Simulation summary

When triclinic AgBiP2S6 [P-1] is calculated with optB88-vdW, the unit cell dimension a is 6.468 angstrom, the b lattice parameter is 7.222 angstrom, the lattice constant c is 9.662 angstrom, the unit-cell parameter α is 92.19 deg, the unit-cell angle β is 91.38 deg and the angle between the a and b axes is 95.31 deg. In experiments on it, a = 6.383, b = 7.144, c = 9.537 Å (single crystal, 298 K, single-crystal X-ray diffraction, on the paper's own axes).
We ran AM05 on C15 HfV2 and found that its atomic volume is 15.7 Å³/atom. Measurements on it find a volume of 16.87 Å³/atom (diffraction).
When monoclinic NaNiO2 is calculated with r2SCANh, the elastic stiffness constant C33 is 226 GPa, the elastic stiffness constant C44 is 74.8 GPa and the elastic stiffness constant C66 is 94.4 GPa.
When ZnSeO3 [Pbca] is calculated with revPBE (remark: it relaxed far from the starting structure), the unit cell dimension a is 7.509 angstrom, the b lattice parameter is 11.614 angstrom and the lattice constant c is 7.911 angstrom. In experiments on it, a = 6.225, b = 11.976, c = 7.188 Å (diffraction, on the paper's own axes).
When empressite (AgTe) is calculated with SCAN (remark: it relaxed far from the starting structure), the E_f is -0.05 eV per atom.
When chalcopyrite AgAlSe2 [I-42d] (r²SCAN-relaxed geometry) is calculated with LC-ωPBE, the theoretical min. direct gap is 7.00 eV. When it is measured, the band gap is 2.55 eV.
When hexagonal CsMnBr3 [P6_3/mmc] is calculated with RPBE, the Mn spin moment is 4.45 Bohr magnetons. In experiments on it, the ordered moment is 3.5 μB (CsNiCl3 type, for Mn, 4.5 K).
We ran r2SCAN on orthorhombic Ba3GeS5 [Pnma] and found that its unit cell dimension a is 12.107 angstrom, its b lattice parameter is 9.595 angstrom and its lattice constant c is 8.673 angstrom. In experiments on it, a = 12.053, b = 9.55, c = 8.598 Å (296 K, diffraction, on the paper's own axes).
When inverse Heusler Fe2CoSi is calculated with LAK, the unit cell dimension a is 5.683 angstrom. Experiment gives it a = 5.64 Å (polycrystal, 295 K, powder X-ray diffraction).
We ran PBE0 on monoclinic Ca5(BO3)3F [Cm] and found that its atomic volume is 12.7 Å³/atom. Experiment gives it a volume of 12.59 Å³/atom (diffraction).
When monoclinic BaCuB2O5 [C2] is calculated with BLYP (remark: in its own antiferromagnetic order), the magnetic moment per atom is 0.00 Bohr magnetons per atom.
We ran PBE on LiGaO2 [Pna21] and found that its atomic volume is 11.2 Å³/atom. Experiment gives LiGaO2 (Pna21) a volume of 10.75 Å³/atom (diffraction).
When Cr3Si-type Mo3Al is calculated with r2SCANh, the E_f is -0.27 eV per atom.
When B1 NaBr is calculated with revPBE+D3, the zone-center transverse-optic mode frequency ωTO is 151 1/cm. As measured, NaBr (Fm-3m) has a zone-centre TO phonon of 134 cm⁻¹ (infrared reflectivity oscillator fit).
When orthorhombic Cs3Cu2I5 [Pnma] is calculated with AM05, the E_f is -0.98 eV per atom.
When L12 YPt3 [Pm-3m] is calculated with PET-MAD (a learned potential that was trained on r2SCAN), at its own relaxed structure and not DFT's, the E_f is -1.07 eV per atom. Measurements on it find a formation enthalpy of -348 kJ/mol (give or take 0.021, by direct synthesis calorimetry).
When monoclinic RbBiGeS4 [P2_1/c] is calculated with revPBE, the atomic volume is 32.6 Å³/atom. When RbBiGeS4 (P21/c) is measured, the volume is 27.41 Å³/atom (153 K, diffraction).
When Li2In2SiS6 [Cc] is calculated with vdW-DF3-opt2, the E_f is -0.92 eV per atom.
We ran revPBE+D3 on tetragonal NdTe2 [P4/nmm] and found that its unit cell dimension a is 4.428 angstrom and its lattice constant c is 8.990 angstrom. When it is measured, a = 4.377, c = 9.06 Å (Cu2Sb type).
We ran HSEsol on delta-NbN and found that its E_f is -1.18 eV per atom. In experiments on NbN (phase not stated), the formation enthalpy is -56.2 kcal/mol (298 K).
We ran r2SCAN+rVV10 on monoclinic Sn2P2Se6 [P2_1/c] and found that its E_f is -0.29 eV per atom.
We ran r2SCAN+D4 on NaCl-type LaN and found that its atomic volume is 18.5 Å³/atom. As measured, it has a volume of 18.30 Å³/atom (diffraction).
When CdI2-type HfTe2 is calculated with revTPSS, the E_f is -0.85 eV per atom.
When GaN is calculated with PBE0, the theoretical band gap is 3.90 eV. Measurements on it find a band gap of 3.4 eV (bulk).
We ran rVV10 on γ′-Ni3Al and found that its E_f is -0.42 eV per atom. Experimentally, it has a formation enthalpy of -36.6 kcal/mol, or -0.397 eV/atom (L1_2).
We ran HSE06+D3 on monoclinic KInSe2 [C2/c] (remark: it relaxed far from the starting structure) and found that its E_f is -1.06 eV per atom.
We ran revTPSS on Mn5Si3-type Zr5Si3 [P6_3/mcm] and found that its E_f is -0.93 eV per atom. Experiment gives it a formation enthalpy of -614.2 kJ/mol (hexagonal).
We ran revTPSS on 2H-WSe2 [P6_3/mmc] and found that its E_f is -0.58 eV per atom. In the lab, it shows a formation enthalpy of -190 kJ/mol, or -0.64 eV per atom (at 298 K).
We ran HSE06 on rock-salt NaF and found that its atomic volume is 12.5 Å³/atom. In the lab, it shows a volume of 12.44 Å³/atom (303 K, diffraction).
When YCu2 [Imma] is calculated with PET-OMat (a learned potential that was trained on PBE), at its own relaxed structure and not DFT's, the E_f is -0.28 eV per atom.
When KBaB5O9 [P21/c] is calculated with HSE06, the E_f is -2.66 eV per atom.
We ran PBE0 on monoclinic CsSbSe2 [P2_1/c] (geometry optimized at the r²SCAN+rVV10 level) and found that its theoretical band gap is 2.55 eV.